When trigonal Sn8Pd3Au5 [P-3m1] (+1.5% biaxial strain in the (0001) plane) is calculated with PET-MAD-S 1.6 (machine-learned potential), the cell volume per atom is 22.2 Å^3/atom.
We ran TPSS on cubic CO2 [Fd-3m] and found that its cell volume per atom is 10.7 Å^3/atom. In the lab, CO2 (Pa-3) shows a volume of 14.82 Å³/atom (150 K, diffraction).